Calculated properties

pyrope garnet Mg<sub>3</sub>Al<sub>2</sub>Si<sub>3</sub>O<sub>12</sub>; DFT-PBEsol; lattice constant a: 11.467 Å; vs observed: a = 11.459 Å (298 K, X-ray powder diffraction at 25 °C)
Ba2YInTe5 [Cmc21]; HSE06+D3; lattice constant a: 4.477 Å; lattice constant b: 19.737 Å; lattice constant c: 13.927 Å; vs observed: a = 4.514, b = 20.087, c = 14.093 Å (153 K, X-ray diffraction, on the paper's own axes)
La2ZrS5 [Pnma]; hybrid DFT (HSE06); lattice constant a: 11.558 Å; lattice constant b: 8.189 Å; lattice constant c: 7.411 Å; vs observed: a = 11.478, b = 8.201, c = 7.38 Å (100 K, diffraction, on the paper's own axes)
monoclinic WO<sub>2</sub>; HSE06+D3; lattice constant a: 5.503 Å; lattice constant b: 4.895 Å; lattice constant c: 5.630 Å; cell angle β: 120.95 degrees; vs observed: a = 5.557, b = 4.899 Å (single crystal, 104 K, synchrotron single-crystal X-ray diffraction, on the paper's own axes)
NaCl-type GdAs; r²SCAN+D3; lattice constant a: 5.852 Å; vs observed: a = 5.86 Å (NaCl structure)
perovskite CsCaCl<sub>3</sub>; vdW-DF-cx; lattice constant a: 5.368 Å; vs observed: a = 5.399 Å (cubic perovskite, 260 K, neutron powder diffraction)
SbF<sub>3</sub> [Ama2]; SCAN; lattice constant a: 7.207 Å; lattice constant b: 7.352 Å; lattice constant c: 4.817 Å; vs observed: a = 7.26, b = 7.46, c = 4.95 Å (single crystal, single-crystal diffraction, on the paper's own axes)
LiIO3 [P63]; r²SCAN+rVV10; lattice constant a: 5.436 Å; lattice constant c: 5.050 Å; vs observed: a = 5.481, c = 5.171 Å (α, single crystal)
PbFeO(BO<sub>3</sub>) [Pnma]; r²SCAN+rVV10; lattice constant a: 6.854 Å; lattice constant b: 5.945 Å; lattice constant c: 8.462 Å; vs observed: a = 6.984, b = 5.974, c = 8.345 Å (diffraction, on the paper's own axes)
Ba<sub>3</sub>Cr<sub>2</sub>O<sub>8</sub> [R-3m]; DFT (r2SCAN); lattice constant a: 5.745 Å; lattice constant c: 21.393 Å; vs observed: a = 5.757, c = 21.388 Å (diffraction)
CoGa<sub>2</sub>O<sub>4</sub> [Imma]; rVV10; lattice constant a: 5.868 Å; lattice constant b: 6.032 Å; lattice constant c: 8.516 Å
α-WCl<sub>6</sub>; BLYP (remark: it relaxed far from the starting structure); lattice constant a: 10.839 Å; lattice constant c: 28.381 Å; vs observed: a = 6.1, c = 16.71 Å (α)